CoNi2Ga2Ge in Ama2 was studied in r²SCAN, where its shear modulus equals 91 GPa and its modulus of elasticity in tension equals 229 GPa.

cubic LiRhO2 was studied in r²SCAN, where its shear modulus equals 51 GPa and its modulus of elasticity in tension equals 136 GPa.

Within r2SCAN+rVV10, Sc2PoS2 in Immm is found to have a shear modulus of 32 GPa and a modulus of elasticity in tension of 81 GPa.

ScCoGe in P-62m was studied in r²SCAN, where its shear modulus equals 75 GPa and its modulus of elasticity in tension equals 185 GPa.

Within r²SCAN, GdFeNi in Imma is found to have a shear modulus of 44 GPa and a modulus of elasticity in tension of 117 GPa.

Within r²SCAN, calcium sulphate in I4_1/amd is found to have a shear modulus of 35 GPa and a modulus of elasticity in tension of 91 GPa. Measurements on CaSO4 (anhydrite, Cmcm) find a shear modulus of 33.6 GPa (isotropic polycrystal average) and a Young's modulus of 79 GPa.

Within r²SCAN, Li3Ca2NbP4 in P-3m1 is found to have a shear modulus of 35 GPa and a modulus of elasticity in tension of 86 GPa.

AgBe2AlTe4 in I-4 was studied in r2SCAN+rVV10, where its shear modulus equals 27 GPa and its modulus of elasticity in tension equals 71 GPa.

Within r²SCAN, InGaTe3Se2 in Cm is found to have a shear modulus of 10 GPa and a modulus of elasticity in tension of 24 GPa.

Within r2SCAN+U, CrTaO4 in P2/m is found to have a shear modulus of 72 GPa and a modulus of elasticity in tension of 189 GPa. Measurements on CrTaO4 (alloy, P42/mnm) find a shear modulus of 107 GPa and a Young's modulus of 268 GPa.

Within r²SCAN, elpasolite Cs2NaScF6 in Fm-3m is found to have a shear modulus of 22 GPa and a modulus of elasticity in tension of 56 GPa.

Within r²SCAN, Mg4Cu4Sn3Ge in P-43m is found to have a shear modulus of 40 GPa and a modulus of elasticity in tension of 101 GPa.

B2P2O7F2 in R-3 was studied in r²SCAN, where its shear modulus equals 26 GPa and its modulus of elasticity in tension equals 62 GPa.

Cs2Sr2SbAsO6 in P3 was studied in r²SCAN, where its shear modulus equals 19 GPa and its modulus of elasticity in tension equals 47 GPa.

Within r2SCAN+U+rVV10, W4PCl11 in C2/m is found to have a shear modulus of 8 GPa and a modulus of elasticity in tension of 21 GPa.

Within r2SCAN+rVV10, PdBi2 in I4/mcm is found to have a shear modulus of 18 GPa and a modulus of elasticity in tension of 50 GPa.

Within r2SCAN+rVV10, Hf2BeGeTe in P-6m2 is found to have a shear modulus of 88 GPa and a modulus of elasticity in tension of 215 GPa.

Within r²SCAN, VCoGe in Pnma is found to have a shear modulus of 97 GPa and a modulus of elasticity in tension of 244 GPa.

La2NpO4S in R-3m was studied in r2SCAN+U, where its shear modulus equals 49 GPa and its modulus of elasticity in tension equals 130 GPa.

Rb2BaSnTe4 in I-42m was studied in r2SCAN+rVV10, where its shear modulus equals 4 GPa and its modulus of elasticity in tension equals 12 GPa.

Within r²SCAN, Na4Fe3NiAs4 in P-42m is found to have a shear modulus of 30 GPa and a modulus of elasticity in tension of 74 GPa.

Within r²SCAN, Li3Mn4CoNi4Si4 in P-43m is found to have a shear modulus of 80 GPa and a modulus of elasticity in tension of 202 GPa.

Within r²SCAN, Y3InTe6 in I41/amd is found to have a shear modulus of 14 GPa and a modulus of elasticity in tension of 36 GPa.

Within r²SCAN, Mg2Rh2B in Cmce is found to have a shear modulus of 72 GPa and a modulus of elasticity in tension of 185 GPa.

Within r2SCAN+rVV10, Sn3SbTe2 in Immm is found to have a shear modulus of 25 GPa and a modulus of elasticity in tension of 65 GPa.

HoAl3 in R-3m was studied in r²SCAN, where its shear modulus equals 66 GPa and its modulus of elasticity in tension equals 156 GPa.

Within r²SCAN, CaIr2Si2 in I4/mmm is found to have a shear modulus of 101 GPa and a modulus of elasticity in tension of 247 GPa.

K2Li2Ba4Ag4Po3Te9 in Imm2 was studied in r2SCAN+rVV10, where its shear modulus equals 21 GPa and its modulus of elasticity in tension equals 51 GPa.

Within r2SCAN+rVV10, Zr2TiGeO8 in I-4 is found to have a shear modulus of 52 GPa and a modulus of elasticity in tension of 145 GPa.

VO2F in P63/m was studied in r²SCAN, where its shear modulus equals 18 GPa and its modulus of elasticity in tension equals 43 GPa.

Within r²SCAN, NaY2SeS2 in P63/mmc is found to have a shear modulus of 35 GPa and a modulus of elasticity in tension of 87 GPa.

Within r²SCAN, NbVO2 in R-3m is found to have a shear modulus of 131 GPa and a modulus of elasticity in tension of 329 GPa.